At the DFT (PBEsol) level, Pd₅NiPt₂Ge₄Si₄ (I4mm) shows a density of 9.926 g/cm³, a mean distance to the nearest neighbour of 2.455 Å, a lattice constant a of 4.793 Å, a lattice constant c of 20.15 Å, a mean distance from Ni to its 6 nearest neighbours of 2.519 Å and a mean distance from Pd to its 6 nearest neighbours of 2.548 Å. At the HSE06 hybrid DFT level, a neutral La monovacancy (V_La) in InLaOSe₂ (Aem2) (30-atom cell) (remark: doubtful: the moment doesn't fit the electron count, so bands are partly filled on this k-mesh) shows a calculated widest gap near the Fermi level of 1.121 eV, a calculated gap between filled and empty levels of 0.000 eV, a net spin moment of the cell of 0.505 μB and a largest spin moment on one atom of 0.148 μB. At the r2SCAN meta-GGA level, Pt substituting for Ni (Pt_Ni) in ZnNiY₂ (Fm3̄m) (1 in 8) shows a density of states within about 0.4 eV of the Fermi level of 0.635 states/eV per atom. According to r2SCAN meta-GGA, Sb substituting for Ca (Sb_Ca) in K2NiF4-type calcium orthosilicate (I4/mmm) (1 in 10) has a lattice constant a of 3.586 Å, a lattice constant c of 11.71 Å, a mean distance from the doped site to its 9 nearest neighbours of 2.621 Å and a change in volume per atom of 1.744 %. According to PET-OMat-S (machine-learned potential), a neutral Al monovacancy (V_Al) in Al₃Ga₂CuY₃ (P31m) (27-atom cell, from the pure elements) has a formation energy of 1.83 eV. According to SevenNet-0 (machine-learned potential), HfZrTiNi4As2P2 (Pm) has a formation energy of -0.90 eV/atom. At the r2SCAN meta-GGA level, Au₅AgGe₂ (Amm2) shows a density of states within about 0.4 eV of the Fermi level of 0.302 states/eV per atom. According to HSE12s, 3R beta-CuCNS (R3m) has a calculated widest gap near the Fermi level of 3.585 eV and a calculated gap between filled and empty levels of 3.585 eV. In the lab, it shows a band gap of 3.6 eV (beta, hexagonal (rhombohedral), powder, UV-visible absorption). At the DFT (PBEsol) level, a (100)-oriented WTa₄ surface (I4/m) (7.3 Å film) shows a density of states within about 0.2 eV of the Fermi level of 0.969 states/eV per atom. At the DFT (PBEsol) level, the (100) surface of Hg2Zn3Te5 (I-4m2) (6.6 Å film) shows an electron affinity of 3.95 eV. According to HSE06 hybrid DFT, a (100)-oriented AlMoHf₆ surface (I4/mmm) (4.5 Å film) has a density of states within about 0.2 eV of the Fermi level of 0.749 states/eV per atom. At the DFT (PBEsol) level, Ta₄N₅ (I4/m) shows a formation energy of -1.29 eV/atom.